[DFT (r2SCAN)] RuSrO4Cl [#2]: μ0M = 0.088 T
[DFT (r2SCAN)] Al2TiSc [#123]: second-order elastic constant C11 = 147 GPa, second-order elastic constant C12 = 72.2 GPa, second-order elastic constant C13 = 71.9 GPa, second-order elastic constant C33 = 107 GPa, second-order elastic constant C44 = 103 GPa, second-order elastic constant C66 = 57.8 GPa
[DFT (r2SCAN)] L21 MnCo2Sb: Co 3d orbital occupancy per atom = 8.0, EF-referenced center of mass of the occupied Co 3d partial DOS = -2.25 eV, Mn 3d orbital occupancy per atom = 5.7, EF-referenced center of mass of the occupied Mn 3d partial DOS = -2.74 eV, Sb 5s orbital occupancy per atom = 1.5, EF-referenced center of mass of the occupied Sb 5s partial DOS = -11.31 eV
[hybrid DFT (HSE06)] olivine lithium cobalt(II) phosphate: calculated direct band gap = 4.56 eV [experiment: optical gap = 4.6 eV (powder, main absorption edge in diffuse reflectance)]